First-principles data

- Ca$_3$PtCu in P2$_1$/m: PBEsol formation enthalpy -0.46 eV/atom
- Bi$_2$SeO$_6$ in Cmce, with the lattice vectors of Bi$_2$TeO$_6$: r2SCAN calculated lowest direct bandgap 0.812 eV
- MnRuCl$_6$ in C2/m, with the lattice vectors of MnRuBr$_6$: HSE06 calculated electronic band gap 1.61 eV
- VZnHgGa in Amm2: PBEsol near-Fermi-level density of states (DOS, window half-width ≈ 0.4 eV) 0.619 states/eV per atom, total energy with respect to the Pmmm-ordered phase 4.549 meV per atom
- ZrMoCrN3 in Imm2: PBEsol+DMFT largest long-lived d-shell local moment in the paramagnetic state 0.576 μ_B, instantaneous d-shell moment (maximum over sites) 2.006 μ_B, quasi-particle mass in units of the bare band mass 1.373
- TaPd$_2$In in P4/mmm, with the lattice vectors of ZrPd$_2$In: PBEsol elastic tensor component C$_{44}$ 29.38 GPa
- Nb$_2$Mo$_5$ in C2/m: r2SCAN mean atomic volume 16.2 Å3/atom
- PdPt$_4$Ni$_3$ in I4/mmm, +1.5% (110) biaxial strain: optB86b-vdW magnetic moment per atom 0.44 μB per atom
- ordered Cd$_{0.25}$Mg$_{0.75}$S$_{0.625}$Te$_{0.375}$ in P3m1, biaxially strained by +1% in the (0001) plane, cell otherwise fixed: r2SCAN+rVV10 directionally averaged hole effective mass (harmonic mean) 0.382 m_0
- AgBC$_4$N$_4$ in P$\bar{4}$3m: HSE06+BSE binding energy of the first direct exciton 1.888 eV, E$_X$ (lowest bright state) 4.371 eV, photon energy at which the absorption coefficient reaches 10 μm⁻¹ 4.220 eV, optical reflectivity at a wavelength of 589 nm 6.131 %, index of refraction n for 589 nm light 1.658
- PbFCl-type BiOBr: vdW-DF-cx (remark: doubtful: it relaxed to a cell whose proportions differ from the given one's by over 8%) mean atomic volume 20.3 Å3/atom [expt.: volume = 20.64 Å³/atom (diffraction)]
- WAl5 in R32, -1% biaxial strain in the (10-10) plane: r2SCAN c lattice constant 12.99 angstrom, density 5.914 g/cc, mean nearest-neighbor separation 2.692 angstrom, d$_{min}$(W–first shell) 2.694 angstrom, maximum distance from W to its first-shell neighbors 2.846 angstrom, relative change in the (10$\bar{1}$0) interplanar spacing 0.668 % [expt.: unstrained WAl5 (P63): density = 5.742 g/cm³ (X-ray)]
- WMn2Ge in P4/mmm, +1.5% biaxial strain in the (001) plane: PBEsol mean atomic volume 12.6 Å3/atom
- ordered MgGa$_{0.5}$Al$_{1.5}$O$_4$ in R3m: vdW-DF3-opt2 calculated electronic band gap 3.56 eV
- PbZn7O8 in P3m1, +1.5% biaxial strain in the (0001) plane: PET-OMAD-S (machine-learned potential) total energy per atom referenced to zero strain 3.200 meV per atom, average in-plane normal stress (+ tensile, − compressive) 2.686 GPa
- Mg$_5$Co$_6$Al in Immm: MACE-MPA-0 (machine-learned potential) (remark: without LO-TO splitting) highest optical phonon frequency at Γ 315 cm⁻¹